[SCAN] Bi2FeAlO6 (space group R3), +1.5% isotropic strain within the (0001) plane: net moment = 0.5 μB per atom
[r2SCAN] Na4MnFe3O8 (space group P2/m): net moment = 0.1 μB per atom
[r2SCAN] Ni4Mn3SnO12 (space group Im-3): net moment = 0.8 μB per atom
[WC] cubic perovskite monostrontium ruthenate: net moment = 0.3 μB per atom [experiment: SrRuO3 (orthorhombic distorted perovskite (GdFeO3 type), Pnma): saturation moment per atom 0.28 μB (high-field magnetization)]
[LDA] AsFeO3 (space group R3m), [1-100]–[0001] shear strain: +6.75%: net moment = 0.0 μB per atom
[LDA] Fe7Pd (space group Im-3m): net moment = 2.0 μB per atom
[PBE] MgFeCr4O8 (space group Imm2), uniaxially strained by +1.5% along [100], zero transverse strain: net moment = 0.3 μB per atom
[PBE] Fe4SnSi3 (space group R3), uniaxial strain ∥ [0001]: +0.5%: net moment = 0.5 μB per atom